Compound & Symmetry & System & Method & Remark & Maximum zone-center phonon frequency (no LO-TO splitting) [1/cm] & expt. \\
\hline
MgRuO3 & C2/c & - & MACE-MPA-0 (machine-learned potential) & without LO-TO splitting & 604 & - \\
ordered Sb2Te0.5Se0.5 & P-3m1 & - & SevenNet-0 (machine-learned potential) & without LO-TO splitting & 164 & - \\
PtS2 & P-3m1 & +1.6% biaxial strain in the (0001) plane, other dimensions held & PBE+D3(BJ) & without LO-TO splitting & 320 & PtS2 (P-3m1): highest zone-centre phonon = 343 cm⁻¹ (film, Raman) \\
ordered Sc0.6In0.4N & R-3m & - & MACE-MPA-0+D3(BJ) (machine-learned potential) & without LO-TO splitting & 570 & - \\
Hf3PtS8 & R-3m & - & GGA-PBE & without LO-TO splitting & 329 & - \\
MgPbSe2 & P3m1 & - & DFT-LDA & without LO-TO splitting & 280 & - \\
Cd2SeTe & R3m & - & PET-OMAD-S+D3(BJ) (machine-learned potential) & without LO-TO splitting & 185 & - \\
HgPbTe2 & P4/mmm & - & PET-MAD-S 1.6 (machine-learned potential) & without LO-TO splitting & 91 & - \\
Ba2ZrTiO6 & Fm-3m & +1% uniaxial strain along [110] & GGA-PBEsol & without LO-TO splitting & 773 & - \\
Nb3Ru3SnGeSi2 & Pm & - & PET-OMat-S (machine-learned potential) & without LO-TO splitting & 433 & - \\
K3As5O9 & P31m & - & SevenNet-l3i5 (machine-learned potential) & without LO-TO splitting & 802 & - \\
InS & C2/m & (010) biaxial strain, ε = +3% & CHGNet 0.3.0+D3(BJ) (machine-learned potential) & doubtful: it relaxed to a cell whose proportions differ from the given one's by over 8%; without LO-TO splitting & 167 & unstrained InS (Pnnm): highest zone-centre phonon = 317.6 cm⁻¹ (single crystal, 300 K, Raman scattering) \\
ordered AlP0.25Sb0.75 & P-4m2 & +3% shear, axes [001] and [110] & PET-MAD-S 1.6 (machine-learned potential) & without LO-TO splitting & 386 & - \\
CaCl2-type CaBr2 & Pnnm & - & GGA-PBEsol & without LO-TO splitting & 212 & - \\
Co3NiCu4 & C2 & - & MACE-MPA-0 (machine-learned potential) & without LO-TO splitting & 248 & - \\
NaLuAg8Sb4 & C2/m & - & PET-OMAD-S (machine-learned potential) & without LO-TO splitting & 181 & - \\